First-principles data

* hexagonal Li3As (space group P63/mmc): MS2 volume per atom 15.6 Å3/atom; vs measured: volume 16.27 Å³/atom (diffraction)
* tetragonal SiO2 (space group I-4m2): PET-OMat-S+D3(BJ) (machine-learned potential) volume per atom 21.2 Å3/atom; vs measured: SiO2 (P3221): volume 12.55 Å³/atom (diffraction)
* cubic V2MoRu (space group Fm-3m), at p = 3 GPa: PBEsol volume per atom 13.4 Å3/atom
* Zr2MoN3 (space group P-3m1), -1% biaxial strain in the (0001) plane: PET-OMAD-S (machine-learned potential) volume per atom 11.0 Å3/atom
* monoclinic TiPtIr2Si4 (space group Pm): PBEsol volume per atom 14.8 Å3/atom
* monoclinic ordered Zr0.25Ti0.75O2 (space group Pm), [100] axis strained uniaxially by +1%: PET-OMat-S (machine-learned potential) volume per atom 18.2 Å3/atom
* orthorhombic CoCu2Al3 (space group Fmm2): PBE volume per atom 13.8 Å3/atom
* tetragonal La2RuAlO6 (space group P4/mmm), at p = 2.5 GPa: PBEsol volume per atom 11.3 Å3/atom
* Zn3Sb2 (space group Pn-3m), at 3 GPa: WC volume per atom 23.6 Å3/atom
* Si3CGe2 (space group P3m1), at 8 GPa: SevenNet-0 (machine-learned potential) (remark: doubtful: it relaxed to a cell whose proportions differ from the given one's by over 8%) volume per atom 15.9 Å3/atom
* monoclinic ordered Sc0.5In0.5N (space group C2/m), (001) plane strained biaxially by -0.75%: PBEsol volume per atom 11.8 Å3/atom
* wurtzite GaN: GFN1-xTB (tight binding) volume per atom 13.0 Å3/atom; vs measured: volume 11.52 Å³/atom (diffraction)
* cubic LiMg2Pt (space group Fm-3m): revPBE volume per atom 17.0 Å3/atom
* rhombohedral Sb2Te3 (space group R-3m), (0001) plane strained biaxially by -1%: PBEsol+D3 volume per atom 30.2 Å3/atom; vs measured: unstrained Sb2Te3 (R-3m): volume 31.24 Å³/atom (diffraction)
* tetragonal ordered W0.5Mo0.5O3 (space group P4mm), (001) plane strained biaxially by +2.4%: PBE volume per atom 14.8 Å3/atom
* alpha-Mg3Sb2, (11-20) plane strained biaxially by +1%: r2SCAN volume per atom 26.5 Å3/atom; vs measured: unstrained Mg3Sb2 (P-3m1): volume 26.18 Å³/atom (diffraction)
* orthorhombic CaPbHf2O6 (space group Amm2): PBEsol volume per atom 13.4 Å3/atom
* NaCrO2 (space group C2/m): PBEsol volume per atom 10.0 Å3/atom
* MgZn2HgSe4 (space group Pmm2), -1% biaxial strain in the (001) plane: PBE volume per atom 25.9 Å3/atom
* cubic Ce3Tl (space group Pm-3m), (001) plane strained biaxially by +1%: PBEsol volume per atom 26.3 Å3/atom
* wurtzite AlAs (space group P63mc): PBEsol (remark: doubtful) volume per atom 22.9 Å3/atom; vs measured: AlAs (F-43m): volume 22.67 Å³/atom (diffraction)
* cuprite-structure Ag2O: rev-vdW-DF2 volume per atom 17.9 Å3/atom; vs measured: volume 17.50 Å³/atom (diffraction)
* KBiO2 (space group R-3m): r2SCAN+D3(BJ) volume per atom 17.1 Å3/atom; vs measured: KBiO2 (C2/c): volume 18.92 Å³/atom (diffraction)
* tetragonal Ca3Cu2O4Cl2 (space group I4/mmm), (001) plane strained biaxially by -1%: MACE-MPA-0 (machine-learned potential) volume per atom 14.9 Å3/atom
* monoclinic Hf2Ti4C3N3 (space group Cm): r2SCAN volume per atom 10.6 Å3/atom
* Ta2Al3C4 (space group P63/mmc), -2% biaxial strain in the (11-20) plane: r2SCAN volume per atom 10.9 Å3/atom
* orthorhombic TiTaNbN3 (space group Imm2), [010] axis strained uniaxially by +1%: PBEsol volume per atom 10.3 Å3/atom
* alpha-NaOH (space group Cmcm): AM05 volume per atom 10.9 Å3/atom; vs measured: NaOH (P21/m): volume 10.98 Å³/atom (diffraction)
* ferroelectric orthorhombic ZrO2, [001] axis strained uniaxially by -1.6%: MACE-MPA-0 (machine-learned potential) volume per atom 11.7 Å3/atom; vs measured: unstrained ZrO2 (Pca21): volume 11.28 Å³/atom (diffraction)
* orthorhombic Ca2BiNbO6 (space group Pmm2): PBEsol volume per atom 16.3 Å3/atom
* orthorhombic Pb3ZrTi2O9 (space group Cmm2): PET-OMAD-S (machine-learned potential) (remark: doubtful: it relaxed to a cell whose proportions differ from the given one's by over 8%) volume per atom 13.2 Å3/atom
* CoAl (space group P213), +1% uniaxial strain along [001]: SevenNet-l3i5 (machine-learned potential) volume per atom 12.3 Å3/atom